Simulation summary

Calculations on T′-La2CuO4 (space group I4/mmm) with PBEsol yield a lowest optical phonon at the zone centre (negative if imaginary) of 123.3 cm⁻¹. Calculations on 2H-MoTe2 (+3.6% shear deformation between [11-20] and [0001]) with rVV10 yield a computed smallest direct gap of 0.934 eV. As measured, unstrained MoTe2 (P63/mmc) has a smallest direct gap of 1.03 eV (room-temperature photoluminescence). With SCAN, we obtain for CrB-type NiB (+3% shear deformation between [010] and [100]) a density of states within about 0.2 eV of the Fermi level of 0.273 states/eV per atom and a mean Fermi velocity of 4.822 10⁵ m/s. With PBEsol, we obtain for tetragonal Rb2Ca2AsSb (space group P4mm, #99) a formation energy of -0.82 eV/atom. Calculations on tetragonal WPtCu (space group P4/nmm, #129) with PET-OMat-S (machine-learned potential) (remark: without LO-TO splitting) yield a highest zone-center phonon frequency of 220 cm-1. With r²SCAN+D3(BJ), we obtain for rhombohedral K3RbBeAs2 (space group R3m, #160) a mean electron effective mass of 0.29 m_e. With r2SCAN, we obtain for trigonal Na2RhO2F (space group P-3m1, #164) a mean electron effective mass of 1.43 m_e. Calculations on MnCo2Al (space group Fm-3m) (+1.6% biaxial strain in the (001) plane, other dimensions held) with HSE06 yield a net magnetic moment of 1.87 μB/atom. Experiment gives MnCo2Al (Fm-3m) a net moment of 1 μB/atom (at 4.2 K, by magnetometry, on a polycrystal).